1. rhombohedral Li2TlSbBr6 (space group R-3, No. 148): r2SCAN+rVV10 volume 32 Å³/atom
2. rhombohedral cesium rubidium sodium fluoride Cs4Rb3NaF8 (space group R-3m, No. 166): r²SCAN volume 23 Å³/atom
3. rock salt lanthanum nitride (space group Fm-3m, No. 225): r²SCAN volume 19 Å³/atom; vs expt.: volume = 18.30 Å³/atom (diffraction)
4. tetragonal VFe2Rh intermetallic (space group P4/mmm, No. 123): r²SCAN volume 13 Å³/atom
5. Y4NiCu3 (space group Pmm2): r²SCAN volume 21 Å³/atom
6. trigonal bismuth vanadium telluride Bi4VTe7 (space group P-3m1, No. 164): r2SCAN+rVV10 volume 33 Å³/atom
7. cubic barium silver zirconium oxide Ba4AgZr3O12 (space group Im-3m, No. 229): r²SCAN volume 15 Å³/atom
8. orthorhombic Sn2Se3S (space group Pmn21, No. 31): r2SCAN+rVV10 volume 26 Å³/atom
9. orthorhombic lithium barium antimonide Li4Ba3Sb4 (space group Immm, No. 71): r2SCAN+rVV10 volume 29 Å³/atom
10. tetragonal Ag8Ga intermetallic (space group I4/mmm, No. 139): r²SCAN volume 17 Å³/atom
11. monoclinic C10H8O4 (space group C2/c, No. 15): r2SCAN+rVV10 volume 8 Å³/atom; vs expt.: volume = 9.23 Å³/atom (150 K, diffraction)
12. NiRuIrPt (space group P4mm): r²SCAN volume 13 Å³/atom
13. CrNi6Ga (space group P4/mmm): r²SCAN volume 11 Å³/atom
14. InNF (space group C2/m): r2SCAN+rVV10 volume 21 Å³/atom
15. rhombohedral ZrPt4Al3 intermetallic (space group R-3m, No. 166): r²SCAN volume 16 Å³/atom
16. tetragonal Zr9Pd11 intermetallic (space group I4/m, No. 87): r²SCAN volume 18 Å³/atom